Computed values

According to MACE-MPA-0 (machine-learned potential), β-quartz SiO₂ has a cell volume per atom of 14 Å3/atom. In experiments on it, the volume is 13.23 Å³/atom (diffraction).
According to PBEsol, TiMoN₂ (space group P6₃/mmc) (under biaxial strain of -1% in the (0001) plane) has a cell volume per atom of 9 Å3/atom.